First-principles data

Calculations on a neutral In vacancy (4-fold site) in In3Ga3S8 (space group Imm2) (28-atom cell) with DFT (LDA) yield a mean density of states in a window of roughly ±0.4 eV centred on E_F of 0.115 states/eV per atom. With GAM, we obtain for CoPdZn2 (space group #123) (remark: doubtful: it includes the strain energy of another functional's geometry) a formation energy of -0.21 eV per atom. Calculations on β-SrCN2 (space group R-3m) with DFT-HSE06 yield a cell volume per atom of 17.2 A^3/atom. Experiment gives it a volume of 17.12 Å³/atom (293 K, diffraction). Calculations on a Nb-for-Pt substitution in 1T-platinum disulfide (1 in 9) with OFR2 (remark: doubtful: it includes the strain energy of another functional's geometry) yield a substitution energy of -0.87 eV. With r²SCAN+SOC, we obtain for NbPtGe (space group #62) a cell volume per atom of 16.0 A^3/atom. Calculations on Fe2Ga3 (0001) (space group #164) (19.5 Å film) with DFT-PBEsol yield an electron work function of 4.57 eV. With DFT-r2SCAN, we obtain for a Rb-for-K substitution (14-fold site) in K3Sb2 (space group #15) (1 in 18) a mean density of states in a window of roughly ±0.4 eV centred on E_F of 0.696 states/eV per atom. With MACE-MPA-0 (machine-learned potential), we obtain for Sc4Ag2ZnGa (space group R-3m) a cell volume per atom of 19.7 A^3/atom. With DFT-r2SCAN, we obtain for a Ti-for-Bi substitution in Bi2S3O12 (space group #15) (1 in 4) (remark: doubtful: the result may have an error that comes from the set-up or the analysis) a mean dopant–neighbour distance over the 9 closest atoms of 2.372 angstrom. With PET-OMat-S (machine-learned potential), we obtain for FeNbGe2 (space group #129) a Hill-averaged shear modulus G_H of 53.80 GPa, a Young's modulus E in the Hill approximation of 142.0 GPa, a C11 of 178.0 GPa, a C12 of 149.1 GPa, a C13 of 87.24 GPa and a C33 of 187.8 GPa. Calculations on Zn2SiGeP4 (space group #82) with HSE12s yield a cell volume per atom of 19.6 A^3/atom. With DFT (LDA), we obtain for a P-for-Te substitution in Cu4TiTe4 (space group #121) (1 in 16) (remark: doubtful: it includes the strain energy of another functional's geometry) a substitution energy of 0.37 eV. With MACE-MPA-0+D3(BJ) (machine-learned potential), we obtain for BiIn3Se6 (space group #11) a Hill-averaged shear modulus G_H of 13.56 GPa, a Young's modulus E in the Hill approximation of 35.49 GPa, a ν_VRH of 0.308, a longitudinal wave velocity of the polycrystalline aggregate of 2.763 km s⁻¹, a transverse sound velocity v_t of the polycrystalline aggregate of 1.454 km s⁻¹ and a Debye temperature from elastic constants of 162.2 K. With DFT-HSE06, we obtain for BaZnAl3 (1 0 0) (space group #119) (8.9 Å film) an electron work function of 3.51 eV. Calculations on a Ga-for-Zn substitution in La13Zn2 (space group #2) (1 in 4) with BLYP (remark: doubtful: it includes the strain energy of another functional's geometry) yield a substitution energy of -0.23 eV. Calculations on a neutral Mg antisite on the Ga site in InGaMgO4 (space group #160) (28-atom cell) with DFT-r2SCAN yield an average outward movement of the atoms coordinating the defect site of 0.078 angstrom and a maximum host-atom displacement of 0.200 angstrom. Calculations on ordered Mg0.5Zn0.5Te (1 0 0) (space group #33) (11.4 Å film) with DFT-PBEsol yield a computed minimum direct band gap of 2.094 eV. With HSE12, we obtain for the (001) surface of ScNbGe (space group I4/mmm) (14.8 Å film) an electron work function of 2.83 eV. With MACE-MPA-0 (machine-learned potential), we obtain for Ba3Mg2 (1 1 0) (space group #123) (12.1 Å film) a surface formation energy of 0.32 J/m^2. Calculations on KTlSe3 (space group #36) with PET-MAD-S 1.6+D3(BJ) (machine-learned potential) yield a lowest q = 0 optical phonon frequency ν_opt (minus sign if imaginary) of 30.79 cm⁻¹. Calculations on the (010) surface of Pd6Cu5Ge (space group Cmmm) (12.6 Å film) with BEEF-vdW (remark: doubtful: it includes the strain energy of another functional's geometry) yield a surface formation energy of 1.34 J/m^2. With PET-OMat-S+D3(BJ) (machine-learned potential), we obtain for a neutral native Hg interstitial in CdHg3ZnS5 (space group #8) (30-atom cell, from the pure elements) a ΔE_f of 1.47 eV. Calculations on Pb5SSe2Te2 (0 1 0) (space group #44) (9.3 Å film) with DFT-r2SCAN yield an electron affinity (EA) of 3.64 eV. Calculations on a neutral Sn antisite on the Ca site (site 1 of 3) in Ca5Au2Sn (space group #69) (32-atom cell) with DFT-HSE06 yield a mean density of states in a window of roughly ±0.4 eV centred on E_F of 0.482 states/eV per atom.